First-principles data

PET-MAD-S 1.6 (machine-learned potential) run on cubic lead zirconate [Pm-3m, cubic] finished: volume per atom = 14.4 Å³ per atom [lab value: PbZrO3 (Pbam): volume = 14.25 Å³/atom (300 K, diffraction)]
SCAN run on AlSi2Se6 [C222, orthorhombic] (remark: doubtful: it includes the strain energy of another functional's geometry) finished: formation enthalpy = -0.25 eV atom⁻¹
SevenNet-0 (machine-learned potential) run on Fe4Co5Ni [Cmmm, orthorhombic] (remark: doubtful: it relaxed to a cell whose proportions differ from the given one's by over 8%) finished: min. optical phonon freq. at Γ (imag. as negative) = -110.8 1/cm
GW (G₀W₀@PBEsol) run on alpha-sodium aluminate [R-3m, rhombohedral] finished: calculated lowest direct bandgap = 7.365 eV
r2SCANh run on ordered Hf0.75Zr0.25O2 [C2/m, monoclinic], (001)-plane biaxial strain: -2% finished: calculated bandgap = 5.36 eV
PBEsol+D3(BJ) run on Zn2SnGeO6 [R3, rhombohedral], uniaxial strain ε = -1.5% along [0001] (remark: doubtful) finished: hole eff. mass (directional harmonic avg.) = 2.250 m0
DFT (PBEsol) run on Ag2CuSn [Pmn2_1, orthorhombic], (001)-plane biaxial strain: -0.5% finished: N(E) within ~0.2 eV of E_F = 0.267 states/eV per atom, strain energy E_s = 0.343 meV/atom, average in-plane stress (tensile positive) = -0.623 GPa
rSCAN run on RuMnO4 [Cmmm, orthorhombic] (remark: doubtful) finished: magnetic moment = 0.18 μB/atom
DFT (PBEsol) run on CoC2N2S2, freestanding sheet, uniaxial strain of +1.5% in the sheet plane, transverse to the shortest primitive vector finished: work function Φ = 4.88 eV
DFT (PBEsol) run on CuPt-type In0.5Al0.5P finished: CBM effective mass = 0.32 m0
PET-OMat-S (machine-learned potential) run on Mn3Ni [Pm-3m] (remark: without LO-TO splitting) finished: highest phonon wavenumber at q = 0 (without LO–TO splitting) = 257 1/cm
MACE-MPA-0 (machine-learned potential) run on TiSnSe4 [Imma, orthorhombic] finished: formation enthalpy = -0.70 eV atom⁻¹
MACE-MPA-0 (machine-learned potential) run on Cs3RbClI3 [R-3m, rhombohedral], (10-10)-plane biaxial strain: -2% finished: volume per atom = 45.4 Å³ per atom
DFT (PBE) run on VRuSi [P-62m] finished: magnetic moment = 0.31 μB/atom
r2SCAN+rVV10 run on MoSSe [P3m1, trigonal] (remark: doubtful: it includes the strain energy of another functional's geometry) finished: formation enthalpy = -0.63 eV atom⁻¹
DFT (LDA) run on CdO (cadmium oxide) [P4_2/mnm, tetragonal] finished: calculated bandgap = 0.00 eV [lab value: CdO (Fm-3m): band gap = 0.84 eV (100 K, thermoreflectance)]
hybrid DFT (HSE06) run on AgCuGa2Se4 [I-4], at 3 GPa finished: calculated bandgap = 1.41 eV
DFT (LDA) run on MgFe3Se4 [P-4m2, tetragonal], AFM stacking of FM (110) layers finished: N(E) within ~0.4 eV of E_F = 0.763 states/eV per atom, largest atomic spin magnetic moment = 2.665 μ_B
DFT (PBEsol) run on KAg2Cl3 [Immm, orthorhombic], in the KNa2Cl3 lattice (remark: without LO-TO splitting) finished: highest phonon wavenumber at q = 0 (without LO–TO splitting) = 215 1/cm
PET-OMAD-S (machine-learned potential) run on Nb4C3Hf [P6_3/mmc, hexagonal], (0001)-plane biaxial strain: +3% finished: strain energy E_s = 25.33 meV/atom, average in-plane stress (tensile positive) = 9.823 GPa
DFT (r2SCAN) run on C2Si3 [R-3m, rhombohedral] finished: volume per atom = 11.6 Å³ per atom
DFT (PBE) run on ordered Sc0.75In0.25N [R-3m, rhombohedral], uniaxially strained by +3.6% along [1-100], zero transverse strain (remark: doubtful) finished: CBM effective mass = 0.44 m0
PET-OMAD-S (machine-learned potential) run on GaVO4 (gallium vanadate) [Cmmm, orthorhombic] finished: VRH shear modulus G = 92.46 GPa, Young's modulus (Voigt–Reuss–Hill average) = 239.2 GPa
GW (G₀W₀@PBE) run on tetragonal lead(II) oxide finished: calculated bandgap = 1.78 eV [lab value: band gap = 1.9 eV (tetragonal, indirect)]